| Compound | Symmetry | Case | experiment | Theory | Remark | Result |
|---|---|---|---|---|---|---|
| hexagonal UCuGe | P-6m2 | - | - | optPBE-vdW | - | net spin moment 0.89 μB per atom |
| wolframite-type magnesium wolframate | - | Ti-on-W substitution (Ti(W)), 1 in 8 | undoped MgWO4 (wolframite, monoclinic, P2/c): band gap = 4.06 eV | HSE06 | doubtful | computed widest band gap in the vicinity of the Fermi level 2.461 eV |
| tetragonal Mg2SnSiAs4 | I-4 | - | - | LDA (VWN) | - | electron band mass 0.08 mₑ |
| orthorhombic Cs2PdSb2 | Cmcm | (0 1 0) facet, 22.6 Å film | - | LDA | - | computed direct band gap 1.054 eV |
| monoclinic Hf5In2 | C2/m | (1 0 0) facet, 12.6 Å film | - | HSE06 | - | computed band-gap energy 0.00 eV |
| hexagonal Ti4N2PSb | P-6m2 | Se-on-P substitution (Se(P)), 1 in 4 | - | HSE06 | doubtful: it includes the strain energy of another functional's geometry | substitution energy -0.03 eV |
| tetragonal TaV2Fe3 | P4/mmm | (1 1 0) facet, 9.9 Å film | - | r2SCAN | - | average nearest-neighbor distance ⟨dNN⟩ 2.397 Å; slab thickness between the outermost nuclei 8.168 Å; minimum nearest-neighbour distance 2.277 Å |
| cubic NiCuTe | F-43m | (1 1 0) facet, 8.2 Å film | - | r2SCAN | - | work function φ 4.78 eV |